{"formula": "TaWSSe3", "sg": "P3m1", "case": "-3.6% biaxial strain in the (11-20) plane", "xc": "rVV10", "average volume per atom [Å³/atom]": 20}
{"formula": "La2CdSiO6", "sg": "P4/mmm", "xc": "PBEsol", "remark": "doubtful", "density of electronic states g(E) within roughly 0.2 eV on either side of the Fermi level [states/eV per atom]": 0.073}
{"formula": "NaYBi6", "sg": "P4/mmm", "case": "+0.75% uniaxial strain along [001]", "xc": "LDA", "density of electronic states g(E) within roughly 0.2 eV on either side of the Fermi level [states/eV per atom]": 0.470, "strain-induced change in total energy [meV/atom]": 0.054, "tension-positive uniaxial stress [GPa]": 0.171}
{"formula": "GaTe", "case": "2D form", "xc": "PBEsol", "remark": "doubtful", "mh* (harmonic average over directions) [m0]": 2.271}
{"formula": "Ga8P3As5", "sg": "R3m", "xc": "PBEsol", "ρ [g/cm³]": 4.909, "average nearest-neighbour interatomic distance [Å]": 2.397, "a [Å]": 3.943, "c lattice constant [Å]": 77.26, "average nearest-neighbor distance at the 4-coordinate Ga site [Å]": 2.415}
{"formula": "TbAg2Ga", "sg": "Fm-3m", "case": "-2.4% uniaxial strain along [001]", "xc": "PBEsol", "magnetic moment per atom [μB per atom]": 1.5}
{"formula": "Al6PAs3Sb2", "sg": "Pmm2", "case": "+2.4% uniaxial strain along [010]", "xc": "PBE", "calculated electronic band gap [eV]": 0.7}
{"formula": "K2BiCPO7", "sg": "P21/m", "xc": "optB88-vdW", "CBM effective mass [m0]": 1.06}
{"formula": "CdSO4", "sg": "Cmcm", "case": "on the lattice of CaSO4", "xc": "PBEsol", "static k value": 11}
{"formula": "Li4CoCuIn2", "sg": "R3m", "case": "-0.75% biaxial strain in the (11-20) plane", "xc": "PBEsol", "magnetic moment per atom [μB per atom]": 0.0}
{"formula": "ScHfNi4", "sg": "F-43m", "xc": "PBEsol", "average volume per atom [Å³/atom]": 13}
{"formula": "Hf2S3Se", "sg": "P3m1", "xc": "PBE", "mh* (harmonic average over directions) [m0]": 0.300}
{"formula": "PdPt2Ni9", "sg": "Cmmm", "xc": "EAM (force field)", "K0 [GPa]": 199}
{"formula": "monoclinic MoTe2", "case": "+1% biaxial strain in the (001) plane", "xc": "PBE+D3(BJ)", "a [Å]": 6.398, "b [Å]": 3.505, "c lattice constant [Å]": 13.13, "ρ [g/cm³]": 7.938, "average nearest-neighbour interatomic distance [Å]": 2.731, "d_min(Te–first shell) [Å]": 2.699, "lab value": "MoTe2 (1T' monoclinic, P21/m): a = 6.327, b = 3.475 Å (XRD, on the paper's own axes); unstrained MoTe2 (β, monoclinic, P21/m): density = 7.67 g/cm³"}
{"formula": "Pb2CGe", "sg": "P-4m2", "xc": "PET-OMAD-S (machine-learned potential)", "min. optical phonon freq. at Γ (imag. as negative) [1/cm]": 50.33}
{"formula": "TiWTe8", "sg": "P422", "xc": "PBEsol", "min. optical phonon freq. at Γ (imag. as negative) [1/cm]": -34.99}
{"formula": "Cd2ZnN2", "sg": "I4/mmm", "case": "+0.75% uniaxial strain along [110]", "xc": "PBEsol", "avg. transverse strain εT [%]": -0.281}
{"formula": "Co2PI", "sg": "P-6m2", "xc": "PET-OMat-S (machine-learned potential)", "ΔHf [eV atom⁻¹]": 0.0}
{"formula": "fcc Ga", "xc": "r2SCAN", "density of electronic states g(E) within roughly 0.2 eV on either side of the Fermi level [states/eV per atom]": 0.372, "average Fermi velocity [10⁵ m/s]": 16.80, "elastic modulus C11 [GPa]": 55.64, "elastic modulus C12 [GPa]": 59.74, "elastic modulus C44 [GPa]": 4.93}
{"formula": "ScSbI6", "sg": "R3", "xc": "PBE+D3(BJ)", "ΔHf [eV atom⁻¹]": -1.1}
{"formula": "NbNiAl2", "sg": "I-4m2", "case": "+2% uniaxial strain along [100], other dimensions held", "xc": "PBEsol", "calculated electronic band gap [eV]": 0.0}
{"formula": "TiGeO4", "sg": "Cmmm", "case": "-2% biaxial strain in the (100) plane", "xc": "PBE+U", "average volume per atom [Å³/atom]": 10}
{"formula": "ScIn2GaO6", "sg": "R3", "case": "+0.75% biaxial strain in the (0001) plane", "xc": "PBEsol", "strain component in the direction normal to (0001) [%]": -0.735}
{"formula": "InP", "xc": "HSE06@PBE", "calculated electronic band gap [eV]": 1.3, "lab value": "band gap = 1.42 eV (Varshni fit to 0 K)"}
{"formula": "TaP", "sg": "P-6m2", "case": "on the lattice of MoP", "xc": "AM05", "calculated electronic band gap [eV]": 0.0, "lab value": "unstrained TaP (I41md): band gap = 0 eV (metallic, no gap)"}
{"formula": "RuPdSi2", "sg": "Pmn21", "xc": "MACE-MPA-0 (machine-learned potential)", "remark": "without LO-TO splitting", "highest phonon wavenumber at q = 0 (without LO–TO splitting) [1/cm]": 371}
{"formula": "Al2NP", "sg": "P-4m2", "xc": "MACE-MPA-0 (machine-learned potential)", "min. optical phonon freq. at Γ (imag. as negative) [1/cm]": 204.0}
{"formula": "ScNbSe4", "sg": "P-6m2", "xc": "PBE+D3(BJ)", "remark": "without LO-TO splitting", "highest phonon wavenumber at q = 0 (without LO–TO splitting) [1/cm]": 280}
{"formula": "CdZn3Te4", "sg": "Cm", "case": "at 12 GPa", "xc": "PBE", "remark": "doubtful", "average high-frequency dielectric constant": 11.73, "directionally averaged long-wavelength refractive index": 3.426}
{"formula": "PbCdSeTe", "sg": "R3m", "xc": "PBEsol", "min. optical phonon freq. at Γ (imag. as negative) [1/cm]": 60.58}
{"formula": "TaIrTe4", "case": "2D form, +1% biaxial strain in its plane", "xc": "PBE", "WF [eV]": 4.5}
{"formula": "Sc4AlN5", "sg": "C2/m", "case": "+2% biaxial strain in the (010) plane", "xc": "PET-OMat-S (machine-learned potential)", "average volume per atom [Å³/atom]": 11}